First-principles data

MACE-MPA-0 (machine-learned potential) predicts that Mg4SiGe3N8 in P1 has an average volume per atom of 12.6 Å3/atom.

MACE-MPA-0 (machine-learned potential) predicts that PbNdZnTaO6 in F-43m (P = 5 GPa) has an average volume per atom of 12.8 Å3/atom.

GGA-PBE predicts that MgZn3S2Se2 in P3m1 has an average volume per atom of 22.6 Å3/atom.

PBEsol+D3(BJ) gives BiSbSeTe2 in R3m an average volume per atom of 29.8 Å3/atom.

PET-MAD-S 1.6 (machine-learned potential) predicts that ZrSn2N4 in Pm has an average volume per atom of 16.5 Å3/atom.

GGA-PBEsol gives half-Heusler MnPtSn in F-43m (at 12 GPa) an average volume per atom of 17.6 Å3/atom. As measured, MnPtSn (F-43m) at ambient pressure has a volume of 20.47 Å³/atom (diffraction).

LDA predicts that Sn2GeTe3 in P-3m1 (uniaxially strained by +2.4% along [1-100]) has an average volume per atom of 28.5 Å3/atom.

GGA-PBEsol gives Na4MoWO8 (sodium molybdenum tungsten oxide) in F-43m (uniaxially strained by -1.2% along [110]) an average volume per atom of 13.4 Å3/atom.

MACE-MPA-0+D3(BJ) (machine-learned potential) predicts that Ba2TiSnO6 in Fm-3m has an average volume per atom of 13.5 Å3/atom.

MACE-MPA-0 (machine-learned potential) predicts that ordered Sn0.5Si0.5O2 in F222 has an average volume per atom of 17.7 Å3/atom.

rVV10 predicts that palladium ditelluride (PdTe2) in P-3m1 (P = 1.5 GPa) has an average volume per atom of 25.6 Å3/atom. Measurements on PdTe2 (P-3m1) at ambient pressure find a volume of 23.90 Å³/atom (113 K, diffraction).

LDA predicts that 3R graphite (carbon) has an average volume per atom of 8.6 Å3/atom. When it is measured, the volume is 8.74 Å³/atom (diffraction).

PET-MAD-S 1.6 (machine-learned potential) gives ordered Ge0.25Sn0.75C in R3m an average volume per atom of 15.6 Å3/atom.

LDA predicts that Hf2ZrNbO8 (hafnium zirconium niobium oxide) in Pmm2 ((010) biaxial strain, ε = +1.2%) has an average volume per atom of 10.6 Å3/atom.

PET-OMat-S (machine-learned potential) gives InAlPSb in Pmm2 ((001) biaxial strain, ε = -2%) an average volume per atom of 27.4 Å3/atom.

GGA-PBE gives Hf2CoNi3Si4 (hafnium cobalt nickel silicide) in C222 ((001) biaxial strain, ε = -0.75%) an average volume per atom of 13.5 Å3/atom.

r²SCAN gives GeZr2SiO8 in Cmmm (Cmm2 order with 80% unlike pairs) an average volume per atom of 10.7 Å3/atom.

GGA-PBEsol gives Mn2NiAuSb2 (manganese nickel gold antimonide) in R3m an average volume per atom of 18.8 Å3/atom.

MS2 gives YSc3AlN5 (yttrium scandium aluminum nitride) in Cm an average volume per atom of 11.5 Å3/atom.

LDA predicts that the Fe-Pt-Ni compound FePtNi2 in Fm-3m (remark: doubtful: a missing or small moment may come from starting with too little spin, or none) has an average volume per atom of 11.3 Å3/atom.

PET-OMat-S (machine-learned potential) gives the Fe-Co-Pt-Ni compound Fe3CoPt3Ni5 in Pmm2 ((001) biaxial strain, ε = +2%) an average volume per atom of 12.6 Å3/atom.

WC predicts that B2 ScRu in Pm-3m (-3.6% uniaxial strain along [001]) has an average volume per atom of 15.7 Å3/atom. When unstrained ScRu (Pm-3m) is measured, the volume is 16.43 Å³/atom (diffraction).

PET-OMAD-S (machine-learned potential) gives PdPtGeSi in Pm an average volume per atom of 15.4 Å3/atom.

GGA-PBE predicts that copper (Cu) has an average volume per atom of 12.0 Å3/atom. In the lab, Cu (Fm-3m) shows a volume of 11.83 Å³/atom (diffraction).

LDA predicts that Ba2F2ClI in P4mm (uniaxially strained by -0.5% along [110]) has an average volume per atom of 24.4 Å3/atom.

r²SCAN predicts that K2AgInCl6 (potassium silver indium chloride) in Fm-3m has an average volume per atom of 27.8 Å3/atom.

rev-vdW-DF2 gives SnSb2Te4 in R-3m an average volume per atom of 32.6 Å3/atom. Experimentally, SnSb2Te4 (R-3m) has a volume of 31.94 Å³/atom (diffraction).

PET-OMat-S (machine-learned potential) predicts that B2 MgAg in Pm-3m (P = 4 GPa) has an average volume per atom of 17.5 Å3/atom. When MgAg (Pm-3m) at ambient pressure is measured, the volume is 18.00 Å³/atom (diffraction).

GGA-PBEsol predicts that InAlO3 (indium aluminum oxide) in C2/m has an average volume per atom of 11.1 Å3/atom.

GGA-PBEsol gives CoTa2O6 in C2/m (-2.4% biaxial strain in the (001) plane) an average volume per atom of 11.7 Å3/atom. Measurements on unstrained CoTa2O6 (P42/mnm) find a volume of 11.43 Å³/atom (diffraction).

GGA-PBEsol gives perovskite TiFeO3 in Pnma an average volume per atom of 9.8 Å3/atom. Experimentally, TiFeO3 (R-3) has a volume of 10.53 Å³/atom (diffraction).

GGA-PBE gives the Ag-Cu-Al compound Ag2Cu3Al3 in P-6m2 an average volume per atom of 15.8 Å3/atom.